Computed values

At the r2SCAN meta-GGA level, TiSi₇C₈ (space group P3m1) shows a computed band gap of 1.1 eV. According to GGA-PBEsol, SrCaHf₂O₆ (space group P4/mmm) has a computed band gap of 3.7 eV. At the r2SCAN+rVV10 level, MgGa₂O₄ (magnesium gallium oxide) (space group I4/mmm) shows a computed band gap of 0.0 eV. At the DFT-LDA level, L12-ordered NiPd₃ shows a computed band gap of 0.0 eV. At the HSE06@PBE level, Na₃SbSe₄ (sodium tetraselenoantimonate) (space group I4̄3m) (lattice fixed to that of Na₃SbS₄) shows a computed band gap of 1.8 eV. According to HSE03, Sc₃AlN₄ (space group Pmmm) has a computed band gap of 1.1 eV. At the GGA-PBEsol level, HfZrO₄ (hafnium zirconate) (space group P4̄m2) (under biaxial strain of +2.4% in the (100) plane, other dimensions fixed) shows a computed band gap of 4.1 eV. At the r2SCAN meta-GGA level, MgZnO₂ (space group Pmc2₁) shows a computed band gap of 2.7 eV. Measurements on Mg0.5Zn0.5O (alloy) find a band gap of 4.5 eV (film, metastable solid solution). According to GGA-PBEsol, GeSc₂Te₄ (space group Cmme) has a computed band gap of 0.0 eV. At the PBE0 level, Ge₃Si (space group P6₃mc) shows a computed band gap of 1.6 eV. According to HSE06@PBE, tetragonal zirconium(IV) oxide (P = 6 GPa) has a computed band gap of 6.1 eV. As measured, ZrO2 (tetragonal, P42/nmc) at ambient pressure has a band gap of 5.8 eV. At the GGA-PBEsol level, RbThCuS3 (space group Cmcm) shows a computed band gap of 1.9 eV. According to WC, Pb₂NbSnO₆ (space group P4mm) has a computed band gap of 0.0 eV. According to GGA-PBEsol, NaMnH₃ (space group Pm3̄m) (-0.75% isotropic strain within the (111) plane) (remark: not the ground state) has a computed band gap of 0.2 eV. According to GGA-PBEsol, baddeleyite-type TiO2 (space group P21/c) (+1.6% biaxial strain in the (001) plane) has a computed band gap of 2.2 eV. As measured, unstrained TiO2 (anatase, I41/amd) has a band gap of 3.2 eV (bulk value). According to GGA-PBEsol, Pd₂RuPtSi₈ (space group Pmm2) has a computed band gap of 0.0 eV. According to SCAN, trirutile cobalt(II) tantalate (+1.5% strain applied along the [100] axis) has a computed band gap of 1.8 eV. Experimentally, unstrained CoTa2O6 (trirutile, P42/mnm) has a band gap of 3.22 eV (powder, UV-Vis diffuse reflectance). At the GGA-PBEsol level, Pb₃HfNb₂O₉ (space group Cmmm) (under biaxial strain of -3% in the (001) plane, other dimensions fixed) shows a computed band gap of 0.0 eV. According to HSE06 hybrid DFT, hexagonal lanthanum tribromide has a computed band gap of 4.6 eV. Measurements on it find an optical gap of 5.4 eV (10 K, synchrotron luminescence excitation spectra). According to HSE06@PBE, HfZr₃O₈ (space group Cmmm) has a computed band gap of 5.4 eV. At the revPBE level, HfTaNb₂N₄ (space group P2/m) (P = 2.5 GPa) shows a computed band gap of 0.0 eV. According to HSE06 hybrid DFT, Cd₃SSe₂ (space group P3̄m1) has a computed band gap of 0.5 eV. At the HSEsol level, Sn4SSe2Te (space group Pmm2) (-1% biaxial strain in the (001) plane) shows a computed band gap of 0.0 eV. At the PBE+D3(BJ) level, AlIn₂GaO₆ (space group R3) (under biaxial strain of -4.5% in the (0001) plane, other dimensions fixed) shows a computed band gap of 2.7 eV.